Calculated properties

Experimentally, unstrained ZnAl2O4 (Fd-3m) has a volume of 9.44 Å³/atom (diffraction). ZnAl2O4 spinel in Fd-3m (+1.2% biaxial strain in the (001) plane) was studied in PBEsol, where its mean atomic volume equals 9.6 Å³ per atom.

Within MS2, CaZnAsI in Pmm2 (remark: doubtful: it includes the strain energy of another functional's geometry) is found to have a ΔHf of -0.71 eV atom⁻¹.

Fe3N4 in No. 227 was studied in PBEsol, where its ΔHf equals 0.03 eV atom⁻¹.

Within PBEsol, Al2NiTa in No. 139 is found to have an average DOS within approximately ±0.2 eV of the Fermi level of 0.707 states/eV per atom and a mean Fermi speed of 3.229 10⁵ m/s.

Bi2AlGaO6 in R3 was studied in LDA, where its mh* (harmonic average over directions) equals 1.583 m₀.

Experiment gives unstrained BN (F-43m) an electronic permittivity of 4.5. w-BN in P63mc (+2% uniaxial strain along [0001]) was studied in PBE+D3(BJ), where its lowest Γ-point phonon frequency excluding acoustic modes (imaginary reported as negative) equals 470.3 1/cm and its ⟨ε∞⟩ equals 4.642.

Within SevenNet-l3i5 (machine-learned potential), Mg3NiSi2O8 in Pmc21 is found to have a lowest Γ-point phonon frequency excluding acoustic modes (imaginary reported as negative) of 95.47 1/cm.

When unstrained SnZnO3 (R-3) is measured, the band gap is 3.7 eV (powder, optical absorption). SnZnO3 in No. 155 (-1.2% (0001) biaxial strain) was studied in HSE06@PBE, where its computed minimum vertical band gap equals 2.870 eV.

Within MS2, MoW2O9 in No. 65 (remark: doubtful) is found to have an electron effective mass m* of 0.24 m₀.

Within PBEsol, ordered Ga0.5In0.5As in No. 115 (fixed GaInP2 cell) is found to have a mean nearest-neighbour (NN) spacing of 2.416 Å and an average As-site bond length (4 nearest neighbors) of 2.452 Å.

Within PBE+D3(BJ), rhombohedral AlBiO3 in No. 161 is found to have a mean atomic volume of 11.1 Å³ per atom.

NiMnO2 in No. 123 was studied in PBE, where its ΔHf equals -0.96 eV atom⁻¹.

LaY in P-6m2 was studied in PBE, where its average DOS within approximately ±0.2 eV of the Fermi level equals 1.833 states/eV per atom and its mean Fermi speed equals 2.742 10⁵ m/s.

PbHfSr2O6 in No. 225 was studied in PBE, where its compression modulus equals 138 GPa.

Within PBE, SnHgSeTe in No. 123 (remark: doubtful: it includes the strain energy of another functional's geometry) is found to have a ΔHf of -0.20 eV atom⁻¹.

Within PBE, a 2D slab of AlPS4 (fixed CrPS4 cell) is found to have an ionisation energy of 6.16 eV.